DFT results

ordered Si0.5Sn0.5 [P63mc] was studied in HSE06, where its calculated band-gap energy equals 0.96 eV.
Within r2SCAN, Zr2NiAu [P4mm] is found to have a ρab (phonon-limited, 300 K) of 21.53 micro-ohm cm, an e-ph resistivity at 300 K (I ∥ c) of 21.67 micro-ohm cm, an electron-phonon mass enhancement parameter λ of 0.339 and an electronic mean free path ℓ at 300 K of 6.561 nm.
Within r2SCAN, BaSrGaGe [Amm2] (remark: doubtful) is found to have a room-temperature resistivity of 106.9 micro-ohm cm.
Within LDA, FePt3 [P4/mmm] is found to have an atomic volume of 14.0 A^3/atom. Experiment gives FePt3 (Pm-3m) a volume of 14.42 Å³/atom (diffraction).
ordered Hg0.25Mg0.75Se0.75Te0.25 [P3m1] (biaxial ε∥ = +2.4%, (11-20) plane) was studied in HSE06, where its calculated band-gap energy equals 1.02 eV.
Within r2SCAN, CaMg5Se6 [C2/m] (biaxial ε∥ = +0.5%, (100) plane) (remark: without LO-TO splitting) is found to have a highest Γ-point phonon frequency of 316 cm^-1.
MgBe2S3 [Cc] was studied in r2SCAN, where its average distance from S to its 2 nearest neighbors equals 2.129 Å.
Within PBEsol, In3SbSe2 [Immm] (under 0.5 GPa) is found to have a min. optical phonon freq. at Γ (imag. as negative) of 42.48 cm^-1.
Cd3Zn2S4Se [R3m] (-0.5% uniaxial strain along [11-20]) was studied in PBEsol, where its elastic strain energy equals 0.106 meV per atom and its stress along the uniaxial loading direction (positive for tension) equals -0.295 GPa.
Within MACE-MPA-0 (machine-learned potential), MgBiO3 [R-3] (biaxial ε∥ = -1%, (10-10) plane) is found to have an atomic volume of 13.8 A^3/atom.
Within r2SCAN, NiP2O6 [C2/m] (same cell size and shape as NiV2O6) (remark: doubtful: it relaxed to a cell whose proportions differ from the given one's by over 8%) is found to have a min. optical phonon freq. at Γ (imag. as negative) of -256.3 cm^-1.
AgZnCl3 [Cmc21] was studied in RS-DDH, where its calculated direct band gap equals 5.014 eV.
GaB2NAs2 [P3m1] was studied in N12, where its atomic volume equals 12.9 A^3/atom.
Pd2B [P63/mmc] was studied in rMS-RPBEl, where its density of states within about 0.2 eV of the Fermi energy equals 0.542 states/eV per atom.
CdGaAsS [R3m] (+2% biaxial strain in the (0001) plane) was studied in PBEsol, where its elastic strain energy equals 6.078 meV per atom and its average in-plane stress (tensile positive) equals 2.393 GPa.
Within optB86b-vdW, YNiCdSi2 [I-4m2] is found to have a density of states within about 0.2 eV of the Fermi energy of 0.241 states/eV per atom.
SrCaAl4O8 [Pm] was studied in PBEsol, where its conduction-band effective mass equals 0.44 m_e.
Na2SnZrSe4 [P2/m] was studied in PET-OMAD-S (machine-learned potential), where its min. optical phonon freq. at Γ (imag. as negative) equals 58.26 cm^-1.
NaCaCdSb [F-43m] was studied in PET-OMAD-S (machine-learned potential), where its isotropic aggregate VP equals 3.464 km s⁻¹, its speed of sound (shear waves, polycrystal) equals 1.988 km s⁻¹ and its Debye temperature from elastic wave velocities equals 221.1 K.
LaPd3Au2 [P6/mmm] was studied in r2SCAN, where its ΔHf equals -0.66 eV per atom.
Within HSE06, MnAgZnIn [P4mm] is found to have an incompressibility of 64 GPa.
Within r2SCAN, CaH2 [P42/mnm] is found to have an atomic volume of 15.7 A^3/atom. Experimentally, CaH2 (Pnma) has a volume of 11.98 Å³/atom (diffraction).
Within PBEsol, ordered AgGaS0.5Se1.5 [C2] (biaxial ε∥ = +0.8%, (001) plane) is found to have an atomic volume of 23.4 A^3/atom.
Within LDA, Pb3SnO6 [R-3] (+2% uniaxial strain along [11-20]) is found to have a calculated band-gap energy of 0.83 eV.
Cs2Na2HgAs2 [R-3m] was studied in PET-MAD-S 1.6 (machine-learned potential), where its atomic volume equals 38.4 A^3/atom.
Within r2SCAN, CdNiC2O6 [R-3] (biaxial ε∥ = -1%, (0001) plane) (remark: without LO-TO splitting) is found to have a highest Γ-point phonon frequency of 1427 cm^-1.
CaAgZn2 [R3m] was studied in r2SCAN+SOC, where its ΔHf equals -0.21 eV per atom.
ordered CdS0.6Te0.4 [I-4m2] (-0.75% uniaxial strain parallel to [001]) was studied in PET-OMAD-S+D3(BJ) (machine-learned potential), where its atomic volume equals 27.3 A^3/atom.
Within PBEsol, Li2MgBr2Cl2 [Cmmm] is found to have an average ε∞ of 3.244 and a zero-frequency electronic refractive index (directional average) of 1.801.
HfTaPt10 [C2/m] (-2% biaxial strain in the (001) plane) was studied in r2SCAN+D3(BJ), where its density of states within about 0.4 eV of the Fermi energy equals 0.691 states/eV per atom.
Ba2CuZn [R3m] was studied in rVV10, where its lattice parameter along the a axis equals 4.550 Å, its c lattice constant equals 24.70 Å, its density equals 4.540 g/cc and its mean nearest-neighbor separation equals 3.010 Å.
Within LMBJ, SnSi2 [I-4m2] (+2% biaxial strain in the (001) plane, other dimensions held) is found to have a calculated direct band gap of 0.838 eV.